At the DFT-HSE06 level, monoclinic RbGeH3 [P2_1/m] shows a shear modulus (Hill average) of 6.07 GPa, a Young's modulus (Hill average) of 15.19 GPa, a Poisson's ratio (Hill average) of 0.251, a longitudinal speed of sound in a polycrystal of 2.577 km/s, a transverse speed of sound in a polycrystal of 1.486 km/s and an elastic Debye temperature of 182.6 K.

According to DFT-r2SCAN, a neutral Ag vacancy (5-fold site) in BaAg3In4 [P4/mmm] (32-atom cell) has a mean outward shift of the defect site's first shell of neighbours of -0.017 Å and a largest shift of a host atom of 0.335 Å.

At the DFT (LDA) level, Y_Sr[0] in tetragonal intermetallic SrMg2Y [P4/mmm] (periodic cell with 32 atoms) shows a density of states within about 0.4 eV of the Fermi level of 1.017 states/eV per atom.

At the r2SCAN+rVV10 level, a neutral Co-on-S antisite in CoSO4 [Pnma] (48-atom cell, from the pure elements) (remark: not the ground state; doubtful: it includes the strain energy of another functional's geometry) shows a defect formation energy of 4.42 eV.

According to optB88-vdW, a (111) slab of fluorite CeO2 (film thickness 15.6 Å) has a calculated band gap of 1.17 eV. Measurements on bulk CeO2 (fluorite, Fm-3m) find a band gap of 3.2 eV (single crystal, UV-visible absorption).

According to DFT-HSE06, a (101) slab of tetragonal intermetallic PdAgSn4 [P4/mmm] (film thickness 11.4 Å) (remark: doubtful) has a density of states within about 0.2 eV of the Fermi level of 0.379 states/eV per atom.

According to DFT-r2SCAN, the (10-11) surface of AlB2-type VB2 [P6/mmm] (3.9 Å film) has a mean distance to the nearest neighbour of 1.848 Å, a distance between the film's outermost nuclei of 2.541 Å and a shortest distance between two atoms of 1.684 Å.

According to r2SCAN0, monoclinic CaPb2SnTe3S [Pm] (remark: doubtful: it includes the strain energy of another functional's geometry) has an energy of mixing from CaPb2SnTe4 and CaPb2SnS4 in the P2/m structure of 34.60 meV/atom.

At the DFT-PBEsol level, rhombohedral nickel selenide (Ni2Se3) [R-3c] shows a volume of 16.7 Å³/atom.

According to DFT-r2SCAN, monoclinic PbSn2S2Se [P2_1] has a calculated widest gap near the Fermi level of 0.428 eV and a calculated gap between filled and empty levels of 0.428 eV.

At the DFT-r2SCAN level, a (110) slab of tetragonal intermetallic Pt5Cu [P4/mmm] (film thickness 5.8 Å) (remark: doubtful) shows a density of states within about 0.2 eV of the Fermi level of 1.415 states/eV per atom.

At the DFT-r2SCAN level, Ni substituting for Pd in HfCoPdIn [F-43m] (1 in 8) shows a density of states within about 0.4 eV of the Fermi level of 0.423 states/eV per atom, a net spin moment of the cell of 12.48 μB and a largest spin moment on one atom of 1.618 μB.

At the optB88-vdW level, orthorhombic intermetallic NbSn2 [Fddd] shows a density of states within about 0.4 eV of the Fermi level of 0.547 states/eV per atom.

According to DFT (LDA), a (110) slab of tetragonal intermetallic AuAgIn [I4mm] (film thickness 11.2 Å) has a density of states within about 0.2 eV of the Fermi level of 0.248 states/eV per atom.

At the DFT-r2SCAN level, cubic barium zirconium oxide (Ba6ZrO8) [Fm-3m] shows a density of 5.542 g/cm³, a mean distance to the nearest neighbour of 2.445 Å, a lattice constant a of 10.77 Å and a mean distance from Ba to its 6 nearest neighbours of 2.728 Å.

According to DFT-r2SCAN, Pd_Rh in tetragonal intermetallic Zr2NbRh [P4/mmm] (1 in every 8 substituted) has a density of states within about 0.4 eV of the Fermi level of 0.933 states/eV per atom.